According to DFT (PBEsol), ZnKCl₃ (space group Pm3̄m) has an atomic volume of 23.1 Å³/atom.

According to DFT (r2SCAN), Cu₄PtCo₂ (space group Imm2) has an atomic volume of 12.1 Å³/atom.

According to HSE06+D3, GaS (space group R-3m) has an atomic volume of 22.1 Å³/atom. In experiments on GaS (P63/mmc), the volume is 21.57 Å³/atom (diffraction).

According to HSE06+D3, C₈H₁₂N₄ (space group P1̄) has an atomic volume of 9.4 Å³/atom. Experimentally, it has a volume of 9.86 Å³/atom (183 K, diffraction).

According to DFT (PBEsol), Fe3Ge (space group Pm-3m) has an atomic volume of 11.5 Å³/atom. Measurements on Fe3Ge (P63/mmc) find a volume of 12.21 Å³/atom (diffraction).

At the PET-OMat-S (machine-learned potential) level, Zr₂MgN (space group C2/m) (remark: doubtful) shows an atomic volume of 18.1 Å³/atom.

At the rVV10 level, C₁₀Br₈N₂ (space group P2₁/c) (P = 1 GPa) shows an atomic volume of 19.0 Å³/atom.

At the DFT (PBEsol) level, B5AlN4P2 (space group R3) shows an atomic volume of 8.8 Å³/atom.

According to PET-OMAD-S (machine-learned potential), HgZn₂MgSe₄ (space group Fmm2) has an atomic volume of 24.8 Å³/atom.

According to BLYP, AlPbSb (space group P-3m1) has an atomic volume of 37.2 Å³/atom.

According to optB86b-vdW, PdSe (space group R3̄m) has an atomic volume of 19.4 Å³/atom. When PdSe (P42/mbc) is measured, the volume is 19.50 Å³/atom (153 K, diffraction).

According to hybrid DFT (HSE06), Sn6CuTe2 (space group P-62m) has an atomic volume of 27.2 Å³/atom.